## w-BN [P6_3mc, no. 186], +2.25% shear strain between [1-100] and [11-20]
PET-OMAD-S (machine-learned potential) results
total energy per atom referenced to zero strain: 3.325 meV per atom
stress in shear: 8.064 GPa

## In4Ga3AlN8 [Pm]
GFN1-xTB (tight binding) results
bulk modulus K: 87 GPa

## Pb3ZrSn2O9 [Cm], on the lattice of Pb3ZrTi2O9
PBEsol results
remark: without LO-TO splitting
highest phonon wavenumber at q = 0 (without LO–TO splitting): 867 cm⁻¹

## Sr4RuIrO8 [C2/m], -2% biaxial strain in the (010) plane
PBEsol results
remark: doubtful
total magnetic moment per atom: 0.1 μB per atom

## WMo3S4Se4 [Cm, no. 8], +4.5% uniaxial strain along [001], other dimensions held
PBE+D3(BJ) results
mean nearest-neighbour (NN) spacing: 2.455 angstrom
smallest first-neighbour distance of tungsten: 2.422 angstrom
longest W–X distance (X = first-shell neighbor): 2.535 angstrom

## SrHCl [P4/nmm, no. 129]
PBE results
average volume per atom: 20 Å³ per atom
experiment: volume 19.50 Å³/atom (diffraction)

## C15 LaAl2
PBE results
electronic DOS in a window of about ±0.2 eV centered on the Fermi energy: 0.647 states/eV per atom
shear modulus (VRH average): 46.66 GPa
VRH-averaged elastic modulus E: 113.6 GPa
second-order elastic constant C11: 138.2 GPa
second-order elastic constant C12: 31.24 GPa
second-order elastic constant C44: 42.59 GPa
experiment: C11 144 GPa

## MgY2SnS6 [P-6m2, no. 187]
PW91 results
remark: doubtful: it includes the strain energy of another functional's geometry
ΔE_f: -1.3 eV per atom